Simulation summary

1. atokite (Pd₃Sn), biaxially strained by +3% in the (110) plane: HSE06 calculated band gap 0.0 eV
2. O₃SiZn (Ibam, #72): GW (G0W0 from r²SCAN) calculated band gap 6.4 eV
3. infinite-layer SrCuO2 (P4/mmm), +4.5% shear strain between [110] and [001]: r2SCAN calculated band gap 0.0 eV [experimental value: SrCuO2 (Cmcm): optical gap = 1.42 eV (roughly, for light polarised along the Cu–O chains, at 300 K, by optical absorption and photoreflectance, on a single crystal)]
4. Li4OBr2 (I4/mmm), +2.25% uniaxial strain along [110]: HSE06 calculated band gap 6.0 eV
5. MgSeSn₄Te₄ (I4mm, #107): HSE06 calculated band gap 0.2 eV
6. chalcopyrite AgGaSe₂, uniaxial ε_[110] = +2.4%, ε⊥ = 0: optB86b-vdW calculated band gap 0.2 eV [experimental value: unstrained AgGaSe2 (chalcopyrite, I-42d): band gap = 1.8 eV (298 K)]
7. Pt₂S₂Se₄Ti (Cm, #8): r²SCAN+SOC calculated band gap 0.5 eV
8. Cu₂HfLa (P4/mmm, #123), in the unit cell of LaHfRh₂: HISS calculated band gap 0.0 eV
9. AlB₃P₄ (Cm, #8): HSE06 calculated band gap 1.2 eV
10. In2SnS (I-42d): LDA calculated band gap 0.0 eV
11. NaNbO₂ (P6₃/mmc, #194): PBEsol0 calculated band gap 2.9 eV
12. Ag₂S₄SnZn (I4̄, #82), under an applied pressure of 4 GPa: PBEsol calculated band gap 0.5 eV